First-principles data

Task: estimate the GGA-PBEsol result for B₂PSb [C2/m].
Answer: V/N 13 Å^3/atom

Task: estimate the HSE result for Na2CaPbBr6 [R3].
Answer: V/N 33 Å^3/atom

Task: estimate the rev-vdW-DF2 result for Pb₂Sn₂S₂TeSe [Pm].
Answer: V/N 29 Å^3/atom

Q: What does HISS give for NiRh₂MgC [P4/mmm]?
A: The V/N is 12 Å^3/atom.

Task: estimate the HSE result for CoNiCuSn2 [P3m1] (+2% biaxial strain in the (11-20) plane).
Answer: V/N 16 Å^3/atom

Q: What does r²SCAN give for RuB [P6̄m2] ((112̄0)-plane biaxial strain: +1.2%)?
A: The V/N is 10 Å^3/atom.

Q: What does GGA-PBEsol give for GaTaHfC [P3̄m1]?
A: The V/N is 15 Å^3/atom.

Task: estimate the HSE result for hexagonal WC [P-6m2] (+3% biaxial strain in the (11-20) plane).
Answer: V/N 11 Å^3/atom
As measured, unstrained WC (P-6m2) has a volume of 10.32 Å³/atom (diffraction).

Task: estimate the PET-OMat-S (machine-learned potential) result for K2Na2HfTe4 [C222].
Answer: V/N 43 Å^3/atom

Task: estimate the HSE result for Cd2CuInSe4 [Cm].
Answer: V/N 27 Å^3/atom

Task: estimate the LDA result for Sc₂SbBi [P6₃/mmc] ((0001)-plane biaxial strain: +1.5%).
Answer: V/N 25 Å^3/atom

Task: estimate the GGA-PBEsol result for W₂RuTiN₄ [Amm2].
Answer: V/N 10 Å^3/atom

Q: What does r²SCAN give for ZnK₄Sb₂ [R3̄m] ((101̄0)-plane biaxial strain: +1%)?
A: The V/N is 43 Å^3/atom.

Task: estimate the MACE-MPA-0 (machine-learned potential) result for AlGaPt₂Sr [I4̄m2].
Answer: V/N 20 Å^3/atom

Q: What does rVV10 give for AuO2F6 [P-1] (at 2 GPa)?
A: The V/N is 12 Å^3/atom.
In experiments on AuO2F6 (P-1) at ambient pressure, the volume is 13.27 Å³/atom (diffraction).

Task: estimate the vdW-DF-C09 result for BiSI [P2₁/m].
Answer: V/N 33 Å^3/atom
Experiment gives BiSI (Pnma) a volume of 29.62 Å³/atom (diffraction).

Q: What does r²SCAN+rVV10 give for CuAuCdSiTe4 [I-4]?
A: The V/N is 29 Å^3/atom.

Task: estimate the PET-MAD-S 1.6+D3(BJ) (machine-learned potential) result for trigonal Se [P3121].
Answer: V/N 27 Å^3/atom
Experiment gives it a volume of 26.10 Å³/atom (diffraction).

Task: estimate the PET-OMAD-S (machine-learned potential) result for AlPS₂Se₂ [P1].
Answer: V/N 24 Å^3/atom

Q: What does vdW-DF-cx give for InZnCaBa [F4̄3m]?
A: The V/N is 30 Å^3/atom.

Q: What does GGA-PBEsol give for Cd₆S₅Se [C2/m]?
A: The V/N is 20 Å^3/atom.

Task: estimate the r²SCAN result for SrIr2Zn [R-3m].
Answer: V/N 23 Å^3/atom

Task: estimate the Stillinger-Weber (force field) result for Cd₅S₄Se [R3m] (under 2 GPa).
Answer: V/N 25 Å^3/atom

Task: estimate the GGA-PBEsol result for PtHgF6 [R-3].
Answer: V/N 14 Å^3/atom